Computed values

Crystal, Symmetry, Case, Method, Remark, Result, experimental value
rhombohedral Al2PAs, No. 160, -, GFN1-xTB (tight binding), -, elastic modulus C44 29.42 GPa; Poisson's ratio νH in the Hill approximation 0.290; Vickers hardness (empirical model) 5.070 GPa; isotropic aggregate VP 6.056 km/s; aggregate shear-wave velocity VS 3.294 km/s; θD from the mean sound velocity 393.8 K, -
monoclinic BiBr3, No. 12, -, r²SCAN+rVV10, -, calculated energy band gap 3.03 eV, -
tetragonal Mo2Al, No. 140, -, PET-MAD-S 1.6 (machine-learned potential), -, lowest ω_opt(Γ) (< 0 if imaginary) 115.4 cm⁻¹, -
hexagonal La2Al3Ge, No. 187, fixed Sr2Al3Ge cell, DFT-PBEsol, -, ρ0λ along c 29.23 10⁻¹⁶ Ω m², -
SrIn4, I4/mmm, -, TASK, -, DOS within ~0.2 eV of EF 0.195 states/eV per atom, -
orthorhombic La2Pt2Al, No. 71, fixed La2Ni2Al cell, r²SCAN+rVV10, -, DOS within ~0.2 eV of EF 0.604 states/eV per atom, -
orthorhombic Ta2TiN3, No. 38, -, DFT-HSE06, -, calculated energy band gap 0.00 eV, -
orthorhombic Al4AsSb3, No. 38, -, DFT-PBEsol, without LO-TO splitting, top zone-centre optical mode 348 cm⁻¹, -
tetragonal VHfCN, No. 119, -, DFT-PBEsol, without LO-TO splitting, top zone-centre optical mode 742 cm⁻¹, -
tetragonal La2Mn2O3S2, No. 139, -, DFT-r2SCAN, -, lowest ω_opt(Γ) (< 0 if imaginary) 47.16 cm⁻¹, -
Li3CoO4, Cmmm, -, PBEsol+DMFT, not the ground state, largest paramagnetic-state d-shell local moment at long times 1.737 μ_B; largest instantaneous d-electron local moment 2.163 μ_B, -
orthorhombic Ba4Au2CuAgAs4, No. 44, -, HSEsol, -, DOS within ~0.4 eV of EF 0.044 states/eV per atom; mixing energy relative to Ba2AuCuAs2 and Ba2AuAgAs2 in the P-6m2 structure -2.332 meV per atom, -
rhombohedral WTa2VC3, No. 160, -, DFT-PBEsol, -, lowest ω_opt(Γ) (< 0 if imaginary) 60.49 cm⁻¹; e-ph resistivity at 300 K (I ∥ ab) 46.35 μΩ cm; 300 K lattice-scattering resistivity along c 69.87 μΩ cm; total EPC strength λ 0.501; mean free path le of conduction electrons at 300 K 3.375 nm, -
hexagonal BaGa5, No. 191, -, PET-OMat-S (machine-learned potential), -, formation enthalpy -0.27 eV per atom, -
orthorhombic Cu2CdSnS2Te2, No. 42, at 0.5 GPa, DFT-PBEsol, -, atomic volume 24.6 A^3/atom, -
orthorhombic Mg3ZnO4, No. 47, -, DD-r²SCANH, -, calculated Eg (direct) 6.921 eV, -
trigonal Ag2SnSTe2, No. 156, -, LDA (VWN), -, DOS within ~0.2 eV of EF 0.626 states/eV per atom, -
hexagonal MnCuGa, No. 194, (11-20) in-plane biaxial strain of +1.6%, DFT-r2SCAN, -, (11-20) out-of-plane strain -0.930 %, -
orthorhombic tridymite (SiO2), No. 20, (001) in-plane biaxial strain of -0.5%, DFT-r2SCAN, -, lowest ω_opt(Γ) (< 0 if imaginary) 52.48 cm⁻¹, -
tetragonal LaPdZnGe2, No. 119, "under biaxial strain of +2% in the (110) plane, other dimensions fixed", DFT-PBEsol, -, "DOS within ~0.2 eV of EF 0.259 states/eV per atom; strain energy 10.66 meV per atom; average in-plane normal stress (+ tensile, − compressive) 4.314 GPa", -
hexagonal N, No. 194, -, MACE-MPA-0+D3(BJ) (machine-learned potential), without LO-TO splitting, top zone-centre optical mode 2417 cm⁻¹, N2 (Pa-3): highest zone-centre phonon 2328 cm⁻¹ (Raman)
rhombohedral AgIrS2, No. 160, -, DFT-r2SCAN, doubtful, average high-frequency dielectric constant 15.49; long-wavelength refractive index n∞ averaged over polarisation directions 3.936, -
tetragonal MnFeAl2, No. 123, (100) in-plane biaxial strain of +1%, DFT-r2SCAN, -, atomic volume 13.7 A^3/atom, -
rhombohedral La3Au3SbP2H3, No. 146, -, DFT (LDA), doubtful: the gap is so narrow that the bands may be inverted, CBM effective mass 0.12 m_0, -
AgCu5, P4/mmm, -, r²SCAN+SOC, -, DOS within ~0.2 eV of EF 0.289 states/eV per atom, -
tetragonal TaCu3, No. 123, -, DFT-r2SCAN, -, atomic volume 13.1 A^3/atom, -
tetragonal LuMo5, No. 123, fixed LaMo5 cell, DFT (LDA), -, DOS within ~0.2 eV of EF 0.845 states/eV per atom, -
hexagonal TiAs, No. 187, (0001) in-plane biaxial strain of -2%, DFT-r2SCAN, -, "DOS within ~0.2 eV of EF 0.308 states/eV per atom; mean magnitude of the group velocity on the Fermi surface 3.839 10⁵ m/s; spin polarization near the Fermi level 11.32 %; maximum spin magnetic moment on a single atom 0.672 μ_B; strain energy 8.251 meV per atom; average in-plane normal stress (+ tensile, − compressive) -3.922 GPa", -
monoclinic AlGaAsSb, No. 9, -, DFT-r2SCAN, -, CBM effective mass 0.18 m_0, -
2H-AlN, -, -, PET-OMat-S (machine-learned potential), -, atomic volume 10.6 A^3/atom, volume 10.43 Å³/atom (diffraction)
trigonal Hf4TiS6Se4, No. 156, -, rVV10, without LO-TO splitting, top zone-centre optical mode 316 cm⁻¹, -
PbB2HfSe6, R-3, -, r²SCAN+rVV10, -, CBM effective mass 0.37 m_0, -